Within MACE-MPA-0 (machine-learned potential), C2CdGaMn4 in No. 187 is found to have a shear modulus (Hill average) of 68.75 GPa, a Young's modulus (Hill average) of 168.9 GPa, an elastic constant C11 of 238.5 GPa, an elastic constant C12 of 66.69 GPa, an elastic constant C13 of 47.77 GPa and an elastic constant C33 of 156.4 GPa.
CdClI in C2/m was studied in PBEsol+D3(BJ), where its bulk modulus equals 28 GPa.
A-type gadolinium(III) oxide (biaxial ε∥ = -1.6%, (11-20) plane) was studied in r2SCAN, where its hole mass (harmonic mean over directions) equals 1.021 m_e and its largest spin moment on one atom equals 6.749 μB.
Within r2SCAN, BaHITe in No. 186 is found to have a volume of 38 Å³/atom.
Within PET-MAD-S 1.6 (machine-learned potential), AuHf2Pt3Zr2 in No. 1 is found to have a formation energy of -0.8 eV/atom.
Within BLYP, IrNiRhRu in No. 35 (remark: doubtful: it includes the strain energy of another functional's geometry) is found to have a formation energy of 0.4 eV/atom.
Within r2SCAN, AuCsHgS2 in No. 67 is found to have an elastic Debye temperature of 98.66 K.
Within SevenNet-l3i5 (machine-learned potential), Bi2CoLa4 in No. 139 is found to have a bulk modulus of 51 GPa.
Within PBEsol, AsB2Sb in No. 160 is found to have a formation energy of 0.2 eV/atom.
Within M08-SO, Cd4STe3 in No. 38 is found to have a calculated band gap of 2.7 eV.
Within PBEsol, Hf3TiBi2As2 in P3m1 is found to have an elastic constant C33 of 173.5 GPa, an elastic constant C44 of 104.8 GPa, a Poisson's ratio (Hill average) of 0.279, a longitudinal speed of sound in a polycrystal of 4.106 km/s, a transverse speed of sound in a polycrystal of 2.273 km/s and an elastic Debye temperature of 272.2 K.
Measurements on unstrained Sr3Cr2O8 (monoclinic, orbitally ordered, C2/c) find a saturation moment per atom of 0.1515 μB (single crystal, in a saturating field, 1.5 K, pulsed high-field magnetisation). Within r2SCAN, Sr3Cr2O8 in R-3m (+1.5% uniaxial strain along [0001], other dimensions held) is found to have a net magnetic moment of 0.2 μB/atom.
Pd8Ru in No. 139 was studied in PBEsol+SOC, where its net magnetic moment equals 0.4 μB/atom.
Within MACE-MPA-0+D3(BJ) (machine-learned potential), GeIrMnTi in No. 216 (remark: without LO-TO splitting) is found to have a highest zone-center phonon frequency of 270 cm-1.
Within PBEsol+U, Mg4NiO5 in No. 12 (120° spin spiral) is found to have a net magnetic moment of 0.0 μB/atom.
Within PBEsol, WC-type tungsten mononitride (+4.5% uniaxial deformation along [0001], cell otherwise fixed) is found to have a density of states within about 0.2 eV of the Fermi level of 0.553 states/eV per atom, a mean Fermi velocity of 6.863 10⁵ m/s, an energy relative to the unstrained cell of 41.36 meV/atom and a uniaxial stress, positive in tension of 29.11 GPa.